We ran r²SCAN on Sr3CrN3 (P63/m) and found that its magnetic moment per atom is 0.00 μB/atom.
We ran the Bethe-Salpeter equation for an X-ray absorption spectrum (on r2SCAN's bands) on BaSr11Al4O16F4 (P422) (remark: at one of F's 2 sites) and found that its σ_abs at the first F K-edge XAS peak (BSE) is 2.38 Mb.
We ran HSE on Li4V2F9 (P-3c1) and found that its calculated E_gap is 1.97 eV.
When Ca3MgTe4 (Cmmm) is calculated with r²SCAN, the bulk modulus K is 42 GPa.
When the (102) facet of orthorhombic dicalcium silicide is calculated with r2SCAN+rVV10, the surface formation energy is 0.94 J/m^2.
We ran r2SCAN+rVV10 on ZrCu2Zn3 (P6/mmm) and found that its bandwidth of hyperbolic dispersion is 0.00 eV, its chroma C* is 10, its color coordinate L* is 77, its a* is 5, its CIELAB yellow-blue coordinate b* is 9 and its smallest principal plasma frequency ħω_p is 4.06 eV.
We ran r²SCAN on MgNiIr (Imma) (remark: the magnetic order is undecided) and found that its largest atom-resolved magnetic moment is 0.05 Bohr magnetons, its magnetic polarization J is 0.02 T, its unsigned degree of spin polarisation at EF is 0.00 % and its energy of the lowest non-ferromagnetic order relative to the ferromagnetic state is 0.0 meV per magnetic atom.
When SrNi4O8 (R-3m) is calculated with r2SCANh, the calculated E_gap is 1.19 eV.
When MnTi2F9 (Cc) is calculated with r2SCAN+U, the rigidity modulus is 20 GPa and the tensile modulus is 42 GPa.
We ran r²SCAN on Be2GeSiN4 (I-4) and found that its formation energy per atom is -1.06 eV/atom.
In the lab, Y3Sc2Al3O12 (Ia-3d) shows a band gap of 6.0 eV (garnet, 298 K). We ran r2SCAN+rVV10 on YSAG (yttrium scandium aluminium garnet) and found that its calculated E_gap is 4.95 eV.
When HfRhPd4 (Cmmm) is calculated with r²SCAN, the rigidity modulus is 77 GPa and the tensile modulus is 204 GPa.
When CrTi2O5 (P-1) is calculated with r2SCAN+U (remark: without scattering by spins), the r2SCAN+U phonon thermal conductivity in the a direction at 300 K from Boltzmann transport theory is 14.87 W/m·K, the b-axis lattice thermal conductivity κl at T = 300 K from Boltzmann transport theory at the r²SCAN+U level is 13.78 W/m·K, the κL along c at 300 K (r2SCAN+U, phonon BTE) is 14.48 W/m·K, the maximum directional κL at 300 K from the r2SCAN+U phonon Boltzmann transport equation is 15.60 W/m·K and the orientation-averaged κph at 300 K with all elements monoisotopic (Boltzmann transport, r2SCAN with a Hubbard U correction) is 14.25 W/m·K.
When Sc3Sb2Se (Immm) (gap: HSE06, wavelength: 365, period: 100, width: 30, height: 150) is calculated with PBEsol, with independent particles, the optical constant n of the film at a wavelength of 365 nm is 2.63 and the extinction coefficient k of the film at 365 nm is 2.27.
When TiVO4 (I41md) is calculated with r2SCAN+U (remark: the magnetic order is undecided), the magnetic moment per atom is 0.17 μB/atom.
When Sc2Te3 (Fddd) is measured, the volume is 29.41 Å³/atom (298 K, diffraction). We ran HSE on scandium sesquitelluride (R-3m) and found that its atomic volume is 31.5 Å³/atom.
We ran r²SCAN on CrRu3 (P63/mmc) and found that its charge-current spin polarization Pj (majority spin positive) is 21 %, its minimum plasma energy ħω_p over all directions is 4.64 eV, its intraband plasma frequency maximised over crystal directions is 5.70 eV, its ρ × λ is 9.3 10⁻¹⁶ Ω m², its ρ0λ along the optimal transport axis is 6.9 10⁻¹⁶ Ω m² and its resistivity times electron mean free path along the axis where the product is largest is 11.4 10⁻¹⁶ Ω m².
We ran r2SCAN+D4 on tellurantimony (diantimony tritelluride) and found that its highest principal lattice thermal conductivity (LTC) at 300 K from an r2SCAN phonon BTE calculation is 1.94 W/m·K.
When Ag3SbSe2S2 (C2) is calculated with HSE, the calculated E_gap is 0.97 eV.
When Nd3ScO6 (R-3) is calculated with r²SCAN (remark: 4f moments left out), the magnetic moment per atom is 0.00 μB/atom.
When the (110) facet of Sc4TiNi5 (P4/mmm) (NM calculation) is calculated with r²SCAN, the WF is 3.58 eV.
When KNaTiO3 (C2/c) is calculated with r²SCAN, the highest principal lattice thermal conductivity (LTC) at 300 K from an r2SCAN phonon BTE calculation is 6.10 W/m·K.
When Zn2GeSiP4 (I-4) is calculated with r²SCAN, the rigidity modulus is 57 GPa and the tensile modulus is 142 GPa.
When lead molybdenum sulfide (R-3) is calculated with r²SCAN, the formation energy per atom is -0.80 eV/atom.